Simulation summary

Task: estimate the DD-RSH-CAM result for monoclinic NdLuSc2O6 [P2_1/m] (remark: 4f levels left out).
Answer: calculated VBM–CBM gap 7.4 eV

Task: estimate the r2SCAN result for triclinic Rb4SnO4 [P-1].
Answer: G 13 GPa and tensile modulus 34 GPa

Task: estimate the r2SCAN result for the cubic Sc3Ir4In(211) surface [Im-3m].
Answer: surface energy 2.1 J/m^2

Task: estimate the r2SCAN result for cubic Sn13Ge4 [Fd-3m].
Answer: calculated smallest valence-to-conduction band separation at the same k-point 0.62 eV

Task: estimate the r2SCAN result for monoclinic HgS2 [C2/c].
Answer: net spin moment 0.0 μB/atom

Q: What does r2SCAN give for orthorhombic NaZnSnSb [P2_12_12_1] (temperature: 300)?
A: The lattice thermal conductivity along [001] at room temperature obtained by solving the BTE with r2SCAN force constants is 1.38 W/m·K.

Q: What does r2SCAN give for cubic Sr2RhCd [Fm-3m]?
A: The bulk modulus B is 41 GPa.

Q: What does HSE06 give for monoclinic Mg2CrH6 [C2/c] (wavelength: 193)?
A: The refractive index n at 193 nm from the HSE06 band structure is 2.43 and the birefringence at 193 nm from the HSE06 band structure is 0.324.

Q: What does rev-vdW-DF2 give for monoclinic Sc2Te3 [P2/m]?
A: The volumetric mass density is 5.35 g/cm3, the signed distance to the hull of all other phases (positive above) is 25 meV/atom and the density of states at the Fermi level is 0.08 per eV per atom.
In the lab, Sc2Te3 (hexagonal) shows a density of 5.29 g/cm³ (298 K).

Q: What does r2SCAN+rVV10 give for trigonal MgAl2Ge2 [P-3m1]?
A: The bulk modulus B is 69 GPa.

Task: estimate the r2SCAN result for tetragonal Ba3Ti3H2O7 [P4/mmm] (remark: the magnetic order is undecided).
Answer: net spin moment 0.0 μB/atom

Q: What does r2SCAN give for Bi8WMo2TeO24 [P21]?
A: The bulk modulus B is 52 GPa.

Task: estimate the isotropic Eliashberg theory in r2SCAN result for VB3 [R-3m] (spin-orbit: if heavy).
Answer: isotropic Eliashberg T_c 5.3 K

Q: What does r2SCAN give for trigonal Mg2Sn(CN2)N2 [P-3m1]?
A: The bulk modulus B is 148 GPa.

Task: estimate the r2SCAN+rVV10 result for monoclinic GeSi2As3 [C2/m].
Answer: calculated VBM–CBM gap 0.9 eV

Task: estimate the r2SCAN result for cubic NpMn2 [Fd-3m].
Answer: volumetric mass density 11.14 g/cm3, signed distance to the hull of all other phases (positive above) 41 meV/atom, atomisation energy per atom 3.63 eV/atom and density of states at the Fermi level 1.01 per eV per atom

Task: estimate the r2SCAN result for the cubic RhCuAl2(211) surface [Fm-3m].
Answer: electron work function 4.5 eV

Task: estimate the r2SCAN result for monoclinic Y2Sc4Si6O21 [C2/m].
Answer: bulk modulus B 163 GPa

Q: What does r2SCAN give for Re3Mn [P63/mmc]?
A: The largest local moment is 2.88 μB, the volume magnetization μ_0M is 0.00 T, the absolute value of the spin polarization at E_F is 0.00 % and the energy change from FM to the most stable non-FM ordering is -46 meV per magnetic atom.

Task: estimate the r2SCAN result for ScV2MoC3H [C2/m].
Answer: average volume per atom 10 Å3/atom

Task: estimate the r2SCAN result for cubic K8Ni3H12Br2 [Pm-3m].
Answer: volumetric mass density 2.27 g/cm3, signed distance to the hull of all other phases (positive above) 17 meV/atom and atomisation energy per atom 2.59 eV/atom

Q: What does r2SCAN+rVV10 give for triclinic BaSr3SnSeS4 [P1]?
A: The G is 27 GPa and the tensile modulus is 67 GPa.

Q: What does PBEsol give for the hexagonal ScW2C3(20-21) surface [P6_3/mmc]?
A: The surface energy is 3.0 J/m^2.

Q: What does r2SCAN+rVV10 give for the (01-1) surface of Ga8Te7Se5 [P1]?
A: The surface energy is 0.5 J/m^2.

Task: estimate the r2SCAN result for MgTi2Ta2N6 [C2].
Answer: ΔE_f -1.4 eV/atom

Q: What does r2SCAN+DMFT at 600 K with no U on the anions, paramagnetic, at long wavelengths give for monoclinic YTiO3 [P2_1] (double counting: following, bands: r2scan, kelvin: 600, wavelength: 633)?
A: The static electronic refractive index (DFT+DMFT) is 3.23.

Q: What does r2SCAN+rVV10 give for orthorhombic SiS2 [Pna2_1]?
A: The orientation-averaged dn/dp is 33.19 10⁻³ per GPa, the maximum stress-optic coefficient is 21.75 per TPa, the maximum acousto-optic figure of merit M_2 for longitudinal waves is 38.18 10⁻¹⁵ s³/kg and the largest Brillouin scattering figure of merit n⁷p²/ρv is 1380 10⁻⁹ m² s/kg.

Task: estimate the r2SCAN result for tetragonal Mg2ZnGa [I4/mcm].
Answer: ΔE_f -0.1 eV/atom

Task: estimate the AMSET (on r2SCAN's bands) result for MgCdGe2As4 [I-4] (wavelength: 670, thickness: 2500, diameter: 30, bias: 5, gap: HSE06, bands: semilocal).
Answer: electron mobility in the photodiode 4100.0 cm²/Vs and μ_p in the photodiode 362.6 cm²/Vs

Task: estimate the r2SCAN result for orthorhombic VSi2 [Ccce].
Answer: G 152 GPa and tensile modulus 360 GPa
As measured, VSi2 (P6222) has a shear modulus of 142 GPa and a Young's modulus of 342.6 GPa (single crystal, Hill average of measured single-crystal elastic constants).

Task: estimate the r2SCAN's bands fitted to HSE06's (with spin-orbit coupling) result for monoclinic PdS2 [P2_1/c] (temperature: 600, bands: hse06, carriers: electrons, doping: 19).
Answer: E_g of the adopted band structure in HSE06 with spin-orbit interaction 1.09 eV

Task: estimate the r2SCAN result for the rhombohedral YTh4N5(10-17) surface [R-3m].
Answer: electron work function 2.3 eV